DFT results

Within DFT-HSE06, AgCuZnSiTe4 [Pc, No. 7] is found to have a computed Eg (direct) of 1.15 eV, a computed Eg^SOC of 0.98 eV and a decomposition energy (negative if stable) of 17 meV/atom. Rb9Mg3H14F [I4/mcm, No. 140] was studied in DFT-r2SCAN, where its atomic volume equals 20.8 Å³ per atom. The (001) facet of KLu2CuSe4 [Cmcm, No. 63] was studied in r²SCAN+rVV10, where its surface formation energy equals 0.62 J/m^2. Within DFT-r2SCAN, Na4Mg4RuBi3 [P-1, No. 2] is found to have an E_form of -0.17 eV atom⁻¹. Within HSE06, as a correction to r²SCAN+rVV10, the (001) facet of K4Ba8SbAs3O4 [P1, No. 1] is found to have an ionization energy of the lowest-energy surface (HSE06) of 2.14 eV and an electron affinity χ calculated with HSE06 of 0.29 eV. spinel Mg2GeO4 was studied in G₀W₀@r²SCAN (with r²SCAN's spin-orbit coupling added), where its computed G0W0+SOC direct band gap equals 6.56 eV and its computed G0W0+SOC direct–fundamental gap difference equals 0.00 eV. BaSrI4 [P2/m] was studied in r²SCAN+rVV10, where its atomic volume equals 48.2 Å³ per atom. Within r²SCAN+rVV10, the (21-30) facet of BaSb2Te4 [P6_3mc, No. 186] (remark: perhaps lowered by a distortion) is found to have a surface formation energy of 0.42 J/m^2. MgInAsTe [R3m, No. 160] was studied in r²SCAN+rVV10, where its volumetric mass density equals 4.65 g/cm^3, its decomposition energy (negative if stable) equals 41 meV/atom and its cohesive energy (E_coh) equals 3.16 eV atom⁻¹. Within DFT-r2SCAN, pure-silica zeolite A (SiO2) is found to have an atomic volume of 23.4 Å³ per atom. Measurements on SiO2 (P3221) find a volume of 12.55 Å³/atom (diffraction). The (100) facet of Pt2AgAu3 [Amm2, No. 38] (slab: large) was studied in BEEF-vdW, on RPBE's structures, where its E_ads of OH (BEEF-vdW) equals 0.71 eV, its E_ads of OOH (BEEF-vdW) equals 3.66 eV and its E_ads(OH) − E_ads(OOH) (BEEF-vdW) equals -2.95 eV. TiMnSb [Pnma] was studied in DFT-r2SCAN, where its maximum on-site magnetic moment equals 3.46 μ_B, its net magnetization equals 0.43 T, its magnitude of the spin polarisation P at the Fermi energy equals 57 % and its energy by which FM order is favored over the best competing order equals 81 meV per magnetic atom. Zr6AuAl2 [P-62m, No. 189] was studied in r²SCAN+rVV10, where its volumetric mass density equals 6.98 g/cm^3, its decomposition energy (negative if stable) equals 47 meV/atom, its cohesive energy (E_coh) equals 5.63 eV atom⁻¹ and its electronic DOS g(EF) equals 0.85 per eV per atom. CsMgScSe2S [P2_1/m, No. 11] was studied in r²SCAN+rVV10, where its atomic volume equals 28.5 Å³ per atom. Within DFT-r2SCAN, the (113) facet of MgPtGa2 [Cmcm, No. 63] is found to have a work function φ of 4.22 eV. Within DFT-r2SCAN, BaPd2Zn2 [I4/mmm, No. 139] is found to have a volumetric mass density of 7.53 g/cm^3, a decomposition energy (negative if stable) of 58 meV/atom, a cohesive energy (E_coh) of 3.16 eV atom⁻¹ and an electronic DOS g(EF) of 0.34 per eV per atom. LaCoAl [P4/nmm, No. 129] was studied in DFT-r2SCAN, where its volumetric mass density equals 5.57 g/cm^3, its decomposition energy (negative if stable) equals 55 meV/atom and its cohesive energy (E_coh) equals 4.40 eV atom⁻¹. Rb2SrXeO6 [Fm-3m] was studied in DFT-r2SCAN, where its E_form equals -0.99 eV atom⁻¹. Within DFT-r2SCAN, the (-112) facet of SrCaPrSbO6 [P-1, No. 2] (remark: 4f levels left out) is found to have an ionization potential of 5.50 eV. Within r²SCAN+rVV10, rhombohedral ZnIn2S4 [R3m] is found to have an E_form of -0.76 eV atom⁻¹. The (111) facet of ZnAl3 [Pm-3m, No. 221] was studied in DFT-r2SCAN, where its surface formation energy equals 0.83 J/m^2. Within DFT-r2SCAN, the (013) facet of defect pyrochlore CsTaTeO6 [Imma, No. 74] (remark: may be polar) is found to have a surface formation energy of 1.24 J/m^2. Within DFT-r2SCAN, the (114) facet of Ni3Sb [I4/mmm, No. 139] is found to have an Ead of F using r²SCAN of -0.59 eV. Si2O(BO3)2 [P321, No. 150] was studied in DFT-HSE06, where its computed Eg (direct) equals 7.64 eV.